Crystal & Symmetry & observed & Method & Remark & Highest zone-center phonon [cm⁻¹] \\
\hline
Td-tungsten ditelluride & - & - & r2SCAN+rVV10, harmonic & without LO-TO splitting & 240 \\
gallium phosphide & - & highest zone-centre phonon = 367 cm⁻¹ (zinc blende, Raman spectroscopy) & revTPSS & without LO-TO splitting & 348 \\
LiV3O8 & P21/m & - & PBE+D3 & without LO-TO splitting & 1034 \\
wolframite nickel tungstate & - & highest zone-centre phonon = 892 cm⁻¹ (monoclinic wolframite, single crystal, 300 K, polarized Raman scattering) & DFT-PBE & without LO-TO splitting & 815 \\
URu2Si2 & I4/mmm & highest zone-centre phonon = 429.1 cm⁻¹ (body-centred tetragonal, single crystal, inelastic neutron scattering) & PBEsol, harmonic, on the crystal relaxed again in that & without LO-TO splitting & 467 \\
KV$_{4}$O$_{10}$ & Cmcm & - & DFT-PBE & without LO-TO splitting & 1043 \\
delafossite cuprous chromite & - & highest zone-centre phonon = 702.7 cm⁻¹ (3-layer polytype, powder, Raman) & r2SCAN+D4 & without LO-TO splitting & 707 \\
olivine lithium nickel phosphate & - & - & RPBE & without LO-TO splitting & 1055 \\
rock-salt europium selenide & - & zone-centre TO phonon = 127.8 cm⁻¹ (cubic, 300 K, IR measurement) & revPBE & without LO-TO splitting & 123 \\
ZrSnS$_{3}$ & Pnma & highest zone-centre phonon = 331.5 cm⁻¹ (single crystal, 5 K, Raman) & PBE0 & without LO-TO splitting & 342 \\
NaNO2 & Imm2 & highest zone-centre phonon = 1320 cm⁻¹ (ferroelectric, 298 K, A1 internal mode nu1, only TO modes listed) & PBEsol, harmonic, on the crystal relaxed again in that & without LO-TO splitting & 1341 \\
CsCl-type TlBr & Pm-3m & zone-centre TO phonon = 43 cm⁻¹ (table mostly at 300 K) & DFT (LDA) & without LO-TO splitting & 47 \\